Simulation summary

tetragonal Al6NbTi (space group P4/mmm, no. 123) by DFT-LDA -> volume 15.3 Å³/atom
Y2Pt2Ag (space group Immm) by BEEF-vdW (remark: doubtful: it relaxed to a cell whose proportions differ from the given one's by over 8%) -> volume 22.0 Å³/atom
trigonal Na6OTe2 (space group P-3m1, no. 164) by r2SCAN meta-GGA -> volume 23.2 Å³/atom
orthorhombic Pd5AgTa4 (space group Cmmm, no. 65) by r²SCAN+rVV10 -> volume 15.9 Å³/atom
tetragonal Zn2RuY3 (space group P4/mmm, no. 123) by SevenNet-0 (machine-learned potential) -> volume 22.0 Å³/atom
Mg2PbS3 (space group P-3m1) by PBEsol+D3(BJ) -> volume 19.3 Å³/atom
orthorhombic Sn2VTiO8 (space group Immm, no. 71) by PBE0 -> volume 11.0 Å³/atom
orthorhombic CdZnCuTi (space group Pmmm, no. 47) by optB88-vdW -> volume 16.1 Å³/atom
Sc6As2PSe3 (space group C2/m), -1.2% uniaxial strain along [100] by r²SCAN+D3(BJ) -> volume 19.6 Å³/atom
orthorhombic Mo5Ta (space group Cmmm, no. 65), P = 15 GPa by HSE06 hybrid DFT -> volume 15.0 Å³/atom
YNbS4 (space group I41/a) by r2SCAN meta-GGA -> volume 22.9 Å³/atom
monoclinic monocalcium aluminate (CaAl2O4) (space group P2_1/m, no. 11), uniaxial strain ∥ [100]: -2.4% by PET-OMat-S (machine-learned potential) -> volume 10.5 Å³/atom [experiment: unstrained CaAl2O4 (P21/c): volume = 12.73 Å³/atom (diffraction)]
trigonal In3Pd2 (space group P-3m1, no. 164) by HSE06 hybrid DFT -> volume 20.0 Å³/atom
tetragonal barium tungstate, P = 1.5 GPa by r2SCAN meta-GGA -> volume 16.5 Å³/atom
hexagonal Mg3Sc (space group P6_3/mmc, no. 194) by AM05 -> volume 22.5 Å³/atom
trigonal Cr2TiSiC4 (space group P3m1, no. 156) by optPBE-vdW -> volume 11.1 Å³/atom
orthorhombic LiNO2 (space group Imm2, no. 44) by DFT-LDA -> volume 9.3 Å³/atom
orthorhombic GaNi2Y2 (space group Immm, no. 71) by DFT (PBEsol) -> volume 17.9 Å³/atom
tetragonal Al4RhSrSi2 (space group P4/mmm, no. 123) by mBEEF -> volume 18.1 Å³/atom
hexagonal TiNbZrN3 (space group P6_322, no. 182) by rSCAN -> volume 11.1 Å³/atom
hexagonal In2Sb (space group P6_3/mmc, no. 194) by r²SCAN+SOC -> volume 27.2 Å³/atom
tetragonal NiLaCa2Sr (space group P4/mmm, no. 123), -2.25% (100) biaxial strain by SevenNet-l3i5 (machine-learned potential) -> volume 35.8 Å³/atom
chalcostibite copper antimony disulfide (space group Pnma, no. 62), +1.2% (100) biaxial strain by PET-OMat-S+D3(BJ) (machine-learned potential) -> volume 20.4 Å³/atom [experiment: unstrained CuSbS2 (Pnma): volume = 20.70 Å³/atom (diffraction)]
monoclinic Mo3SSe4Te (space group Cm, no. 8), -3.6% (100) biaxial strain by GFN1-xTB (tight binding) (remark: doubtful: it relaxed to a cell whose proportions differ from the given one's by over 8%) -> volume 18.8 Å³/atom